Computed values

In₂AsP (I4̄2d, No. 122)
functional: HSE06
theoretical band-gap energy: 0.9 eV

LaSe₂ (P2₁/c, No. 14)
functional: HSE06
theoretical band-gap energy: 0.8 eV
expt.: LaSe2 (P21/c): band gap = 1.06 eV (film, optical transmission)

Ba7Ge2S6 (Imm2)
functional: r²SCANh
theoretical band-gap energy: 1.6 eV

Na₂Ba₄(O₂)₅ (C2/m, No. 12)
functional: HSE06
theoretical band-gap energy: 4.0 eV

HgZnBeTe₃ (Imm2, No. 44)
functional: HSE06
theoretical band-gap energy: 1.7 eV

BiSb₃Te₆ (R3̄m, No. 166)
functional: HSE06
theoretical band-gap energy: 0.6 eV
expt.: BiSb3Te6 (alloy, R-3m): band gap = 0.17 eV (FTIR absorption edge)

Y2Se3 (C2/m)
functional: r²SCAN+rVV10
theoretical band-gap energy: 1.6 eV

Sr₅Ca₃Nb₈Si₄O₂₈ (P1, No. 1)
functional: DD-RSH-CAM with spin-orbit coupling
theoretical band-gap energy: 2.5 eV

Li₈Ga₂As₂S₃ (P3̄m1, No. 164)
functional: HSE06
theoretical band-gap energy: 1.7 eV

K2AuBi (Cmcm)
functional: HSE06
theoretical band-gap energy: 1.4 eV

K₂NaNbF₆ (I4/m, No. 87)
functional: HSE06
theoretical band-gap energy: 2.3 eV

TiVSe₄ (P2/m, No. 10)
functional: r²SCAN+rVV10
theoretical band-gap energy: 0.0 eV

BaTa₂Se₄ (Pbcm, No. 57)
functional: HSE06
theoretical band-gap energy: 0.9 eV

MnFeVSb2(PO4)6 (R3)
functional: r²SCAN+U
theoretical band-gap energy: 1.1 eV

PbCu₁₆Be₇Ge₇SiSe₃₂ (P4̄2m, No. 111)
functional: HSE06
theoretical band-gap energy: 0.9 eV

LiNb₁₂C₉S₆ (P3̄1m, No. 162)
functional: r2SCAN
theoretical band-gap energy: 0.0 eV

CuZnAl2GeSi2BN8 (P2)
functional: HSE06
theoretical band-gap energy: 3.6 eV

Lu4CoIr3 (Im-3m)
functional: r2SCAN
theoretical band-gap energy: 0.0 eV

Bi₂GeTeO₈ (C2, No. 5)
functional: HSE06
theoretical band-gap energy: 3.7 eV

Ba₄HfBi₄ (P4̄3n, No. 218)
functional: HSE06
theoretical band-gap energy: 1.4 eV

BaIn₂SiSe₂S₄ (Fdd2, No. 43)
functional: HSE06+D3
theoretical band-gap energy: 3.5 eV

Na₇O₂(PO₄) (P2₁, No. 4)
functional: HSE06
theoretical band-gap energy: 3.7 eV

LiSb(BO₃)₂ (R3̄, No. 148)
functional: HSE06
theoretical band-gap energy: 5.9 eV

LiCaLaWO6 (Pc)
functional: HSE06
theoretical band-gap energy: 4.7 eV

Li₂CaB₄C₄ (P2/c, No. 13)
functional: HSE06
theoretical band-gap energy: 1.2 eV

V₆IrSn (Pm3̄, No. 200)
functional: r2SCAN
theoretical band-gap energy: 0.0 eV

Mg3BeS4 (Pmn21)
functional: HSE06
theoretical band-gap energy: 4.8 eV

K₂PdS (Cmcm, No. 63)
functional: HSE06
theoretical band-gap energy: 1.2 eV

Ba₃AlN₃ (P2₁/c, No. 14)
functional: r²SCANh
theoretical band-gap energy: 2.1 eV

BiIrMo₃O₁₂ (R3̄, No. 148)
functional: HSE06
theoretical band-gap energy: 3.1 eV

WTeSe (Pnnm)
functional: HSE06
theoretical band-gap energy: 1.3 eV

GeWO₄ (Pnna, No. 52)
functional: r2SCAN
theoretical band-gap energy: 1.7 eV